## A15 V3Ge (Pm-3n), -0.5% uniaxial strain along [001]
DFT (r2SCAN) results
cell volume per atom: 13.3 Å³ per atom
observed: unstrained V3Ge (Pm-3n): volume 13.48 Å³/atom (diffraction)

## KZnAs (P4/nmm, #129)
DFT (PBEsol) results
cell volume per atom: 23.5 Å³ per atom
observed: KZnAs (P63/mmc): volume 26.43 Å³/atom (diffraction)

## orthorhombic SiS2 (Ibam)
HSE06+D3 results
cell volume per atom: 26.1 Å³ per atom
observed: volume 24.96 Å³/atom (diffraction)

## YZn2Ge2 (P-3m1)
MACE-MPA-0 (machine-learned potential) results
cell volume per atom: 20.9 Å³ per atom